Experiment gives In2HgSe4 (I-4) a band gap of 1.58 eV (experimental column of Table 2). HSE06 with spin-orbit coupling predicts that defect chalcopyrite In2HgSe4 has a calculated band gap of 1.3 eV. HSE06 hybrid DFT gives rhombohedral ZrMgO3 (space group No. 161) a calculated band gap of 6.5 eV. r2SCAN meta-GGA predicts that Pt2AgGa (space group P4/mmm) has a calculated band gap of 0.0 eV. HSE06 hybrid DFT gives triclinic As16S17 (space group No. 1) a calculated band gap of 2.5 eV.